DFT results

AgFeVO4 (space group Imma, No. 74) | PBE+U | cell parameter a: 5.991 Å | b-axis lattice constant: 6.592 Å | c: 8.783 Å
Si4GeSn3 (space group Cm, No. 8), (001)-plane biaxial strain: -1.5% | r2SCAN meta-GGA | cell parameter a: 13.73 Å | b-axis lattice constant: 4.076 Å | c: 7.270 Å | mass per unit volume: 4.475 g/cm3 | average nearest-neighbour interatomic distance: 2.479 Å | minimum distance from Sn to its nearest neighbors: 2.547 Å
MnCoNi2 (space group Pmmm, No. 47), -1% strain applied along the [001] axis | r2SCAN meta-GGA | electronic DOS in a window of about ±0.4 eV centered on the Fermi energy: 0.891 states/eV per atom | largest atomic spin magnetic moment: 3.344 μ_B
Sr2Br3I (space group P-6m2, No. 187), (10-10)-plane biaxial strain: +0.75% | PET-OMAD-S+D3(BJ) (machine-learned potential) | strain energy per atom: 0.370 meV/atom | mean biaxial stress (tension positive): 0.307 GPa
BaO (space group P4/nmm, No. 129), fixed PbO cell | PBE+D3(BJ) | CBM effective mass: 0.44 m₀; vs lab value: unstrained BaO (phase not stated): electron mass = 0.86 m_e (500 to 700 K, polaron, Hall mobility)
VNbSe4 (space group P21/c, No. 14) | HSE06+D3(BJ) | total magnetic moment per atom: 0.34 μ_B/atom
MoCo2 (space group Fd-3m, No. 227), (001)-plane biaxial strain: -1.2% | PET-OMat-S (machine-learned potential) | volume: 11.8 Å^3/atom
InBiO2 (space group P63/mmc, No. 194) | PBE+D3(BJ) | calculated electronic band gap: 0.00 eV
In2PAs (space group P-4m2, No. 115), +2.25% strain applied along the [001] axis | B3LYP | calculated lowest direct band-gap energy E_dir: 0.993 eV
Ge3Si (space group P-6m2, No. 187), +3% strain applied along the [0001] axis | DFT-LDA (remark: doubtful: the gap is so narrow that the bands may be crossed or inverted) | calculated lowest direct band-gap energy E_dir: 0.558 eV
YPdTlO4 (space group I4mm, No. 107) | DFT (PBE) | volume: 13.5 Å^3/atom
Hf3TiO8 (space group P4/mmm, No. 123) | DFT (PBE) | mass per unit volume: 9.236 g/cm3 | average nearest-neighbour interatomic distance: 2.174 Å | cell parameter a: 3.563 Å | c: 10.07 Å | mean bond length between the Ti site and its 8 nearest neighbours: 2.150 Å
TiS2, sheet | DFT (PBEsol) | work function: 5.75 eV
W2PtNi (space group Pmmm, No. 47) | revTPSS | electronic DOS in a window of about ±0.2 eV centered on the Fermi energy: 0.742 states/eV per atom | average Fermi velocity: 3.657 10⁵ m/s
MgCd3Se4 (space group Amm2), +1.5% uniaxial strain along [100] | revPBE | volume: 30.1 Å^3/atom
YSc2Ga2N5 (space group Imm2, No. 44), +1.6% strain applied along the [001] axis | DFT-LDA | calculated lowest direct band-gap energy E_dir: 0.868 eV
Se3Cl2 (space group P21/c), -2.4% uniaxial strain along [100] | r²SCAN+D3(BJ) (remark: doubtful) | reciprocal of the direction-averaged inverse hole effective mass: 2.662 m₀
SeO2 (space group P43212, No. 96) | DFT (PBEsol) | mass per unit volume: 4.383 g/cm3 | cell parameter a: 4.909 Å | c: 6.976 Å | mean bond length between the Se site and its 4 nearest neighbours: 1.913 Å; vs lab value: SeO2 (selenolite, P42/mbc): density = 4.16 g/cm³ (calculated from X-ray cell)
forsterite (Mg2SiO4) (space group Pnma, No. 62), -4.5% strain applied along the [100] axis | DFT (PBEsol) | reciprocal of the direction-averaged inverse hole effective mass: 1.944 m₀ | strain energy per atom: 11.95 meV/atom | uniaxial stress σ (positive in tension): -7.960 GPa
alpha-cristobalite SiO2, +1.2% strain applied along the [100] axis | DFT (PBEsol) | c: 7.058 Å | mass per unit volume: 2.194 g/cm3 | average nearest-neighbour interatomic distance: 1.619 Å | minimum distance from Si to its nearest neighbors: 1.619 Å | distance from Si to its farthest first-shell neighbor: 1.620 Å | mean ε_trans: 0.169 %; vs lab value: unstrained SiO2 (cristobalite, P41212): density = 2.26 g/cm³ (X-ray density, phase in fly ash sintered at 1200 C, X-ray diffraction); unstrained SiO2 (α cristobalite, P41212): a = 4.97, c = 6.92 Å
CdHgSSe (space group P3m1, No. 156), (0001)-plane biaxial strain: -1% | DFT-LDA | strain energy per atom: 1.560 meV/atom | mean biaxial stress (tension positive): -0.944 GPa
InBPSb (space group R3m, No. 160) | DFT (PBEsol) | ΔEf: 0.13 eV per atom
TiTaO4 (space group Cmmm, No. 65) | LAK | total magnetic moment per atom: 0.14 μ_B/atom
WMoSe4, atomically thin sheet | WC | VBM depth below vacuum: 5.24 eV
Cd3HgZn2Te6 (space group Cm) | DFT (PBE) | CBM effective mass: 0.04 m₀
SrLaGaO4 (space group I4mm, No. 107) | HSE06@PBE | calculated electronic band gap: 5.24 eV
cuprite (Cu2O), +1.5% strain applied along the [001] axis | rigid-ion Morse (force field) | strain energy per atom: -0.112 meV/atom | uniaxial stress σ (positive in tension): -0.187 GPa
SrCo2O3 (space group Cmmm, No. 65), magnetic moments reversed on every other (001) plane | PW91+U (remark: doubtful: it includes the strain energy of another functional's geometry) | total energy with respect to the ferromagnetically initialised solution: 149.8 meV per Co atom
PbSrTi2O6 (space group Fm-3m, No. 225) | MACE-MPA-0 (machine-learned potential) | frequency of the lowest Γ-point optical mode (negative values denote imaginary frequencies): -151.4 cm^-1
tetragonal SrSi2 | DFT (PBE) | volume: 23.0 Å^3/atom; vs lab value: volume = 22.63 Å³/atom (diffraction)
MgHfO3 (space group Pm-3m, No. 221) | AM05 | frequency of the lowest Γ-point optical mode (negative values denote imaginary frequencies): -241.9 cm^-1
TaNi3GeSi3 (space group Pm) | DFT (PBEsol) | cell parameter a: 5.662 Å | b-axis lattice constant: 2.901 Å | c: 6.431 Å | mass per unit volume: 8.081 g/cm3 | average nearest-neighbour interatomic distance: 2.355 Å | conventional unit-cell parameter β: 91.41 deg